Simulation summary

| Formula | Space group | System | Method | Remark | Volume [Å³ per atom] | expt. |
|---|---|---|---|---|---|---|
| monoclinic RhTlLi2O4 | P2/m | - | PBEsol | - | 10.7 | - |
| monoclinic SnPb2Ba3S6 | C2 | - | MACE-MPA-0 (machine-learned potential) | - | 30.8 | - |
| tetragonal HgMgGe2As4 | I-4 | uniaxially strained by +1.2% along [001] | PET-OMAD-S (machine-learned potential) | - | 24.9 | - |
| monoclinic Ti2ZrSSe5 | Cm | - | r²SCAN+D3(BJ) | - | 22.7 | - |
| trigonal Sn5GeSi3C3 | P31m | - | PET-OMat-S (machine-learned potential) | - | 21.1 | - |
| Sb3GaS3Se3 | R3 | - | PBEsol | - | 25.6 | - |
| Mg3ZnO4 | Cmmm | - | rigid-ion Morse (force field) | - | 9.4 | - |
| HfSiC2 | P3m1 | +1% uniaxial strain along [0001] | PBEsol | - | 13.1 | - |
| triclinic SnCsTeS2 | P1 | - | ωB97X | - | 36.9 | - |
| tetragonal AuMoZr2 | P4/mmm | - | vdW-DF-cx | - | 18.7 | - |
| 1T-palladium ditelluride | - | uniaxially strained by -1% along [11-20] | SevenNet-l3i5 (machine-learned potential) | - | 25.2 | unstrained PdTe2 (P-3m1): volume 23.90 Å³/atom (113 K, diffraction) |
| orthorhombic Sn2HgPb3Te6 | Amm2 | - | r2SCAN | - | 33.0 | - |
| cubic GaCu3 | Fm-3m | - | LDA | - | 11.6 | - |
| orthorhombic silver sulphide | Cmcm | - | r2SCAN | - | 20.4 | Ag2S (P21/c): volume 18.90 Å³/atom (diffraction) |
| Ba2Sc2O5 | P4/mmm | - | CHGNet 0.3.0 (machine-learned potential) | - | 16.2 | - |
| orthorhombic SnRuMg | Pmmm | - | LDA | - | 19.5 | - |
| rhombohedral BiSrBaI | R3m | - | r²SCAN+SOC | - | 44.3 | - |
| TiNbSi2As2 | P4mm | - | r2SCAN | - | 15.9 | - |
| tetragonal RhPt5Zr4Y2 | I4/mmm | - | r2SCAN | - | 19.6 | - |
| Zr3WSi2 | Fmm2 | - | r2SCAN | - | 17.8 | - |
| TaPd3Si2 | P4/mmm | - | r2SCAN | - | 14.6 | - |
| β-gallium(III) oxide | C2/m | - | MACE-MPA-0 (machine-learned potential) | - | 10.9 | volume 10.44 Å³/atom (273 K, diffraction) |
| orthorhombic Cd4MgSSe4 | Imm2 | - | SCAN+rVV10 | - | 27.1 | - |
| tetragonal Co8RhNi | P4/m | - | PBEsol | - | 10.8 | - |
| triclinic ScTe2 | P-1 | - | LDA | - | 27.9 | - |
| monoclinic TiMgLi2Se4 | P2/m | - | PET-OMAD-S+D3(BJ) (machine-learned potential) | - | 17.8 | - |
| tetragonal InCuAg | I4mm | - | HSE06 | - | 17.2 | - |
| triclinic Cu2TlCsBr3Cl | P1 | (001)-plane biaxial strain: -2.4% | PET-MAD-S 1.6+D3(BJ) (machine-learned potential) | - | 31.6 | - |
| tetragonal Cu2Ag3V | P4/mmm | - | PBEsol | not the ground state; doubtful | 14.3 | - |
| tetragonal PdIrTi4 | P4/mmm | - | mBEEF | - | 15.4 | - |
| hexagonal silicon carbide | P-6m2 | uniaxially strained by -1% along [0001] | LDA | - | 12.9 | unstrained SiC (24-layer polytype, R3m): volume 10.37 Å³/atom (diffraction) |
| orthorhombic VWCSi | Pmm2 | - | PBEsol | - | 12.3 | - |